Computed values

compound; space group; system; method; remark; ionization energy [eV]; expt.
Sb₂Se₃ (diantimony triselenide); Pnma, No. 62; freestanding sheet, 2L; PBE+D3(BJ); -; 5.0; Sb2Se3 (orthorhombic, Pbnm setting, Pnma): ionisation energy = 5.13 eV ((100) face, XPS valence band edge and secondary electron cut-off)
rock-salt strontium monosulfide; -; (001) slab, 17.9-Å-thick slab; HSE06@PBE; -; 5.3; -
InAl₄P₅; R3m, No. 160; (112̄0) slab, 7.8-Å-thick slab; GGA-PBEsol; -; 5.7; -
Si₂CGe; Pmn2₁, No. 31; (100) slab, 8.4-Å-thick slab; GGA-PBE; -; 4.9; -
WSTe; R3m, No. 160; freestanding sheet, 2L; PBE+D3(BJ); doubtful; 3.1; -
CdHgZn₃S₅; R3m, No. 160; (112̄0) slab, 7.8-Å-thick slab; rev-vdW-DF2; -; 6.0; -
GeC (germanium carbide); -; neutral C vacancy in a sheet, 32-atom host supercell; GGA-PBEsol; doubtful; 4.8; -
NaBiS₂ (sodium bismuth disulfide); R3̄m, No. 166; (112̄0) slab, 4.1-Å-thick slab; revPBE; -; 4.8; -
PbSnSeTe; R3m, No. 160; (112̄0) slab, 8.7-Å-thick slab; GGA-PBEsol; -; 4.6; -
BiSbTe3; P2/m; sheet, 2 layers; vdW-DF-cx; -; 4.9; -
Na₃PS₄ (sodium tetrathiophosphate); I4̄3m, No. 217; (001) slab, 17.3-Å-thick slab; GGA-PBEsol; -; 5.7; -
rhombohedral diindium trioxide; -; (0001) slab, 7.3-Å-thick slab; DFT-LDA; -; 7.4; In2O3 (Ia-3): ionisation energy = 8.15 eV
Sb₂SSeTe; R3m, No. 160; freestanding sheet, thickness 1 layer; DFT-LDA; doubtful; 5.7; -
Sr₂HfO₄; Pbam, No. 55; (010) slab, 5.2-Å-thick slab; GGA-PBE; -; 4.0; -
zinc-blende SiGe; -; (110) slab, slab thickness 9.9 Å, H-passivated; HSE06@PBE; -; 4.9; -
chalcopyrite-type zinc germanium diphosphide; -; (110) slab, 3.9-Å-thick slab; r2SCAN+D3(BJ); -; 5.9; -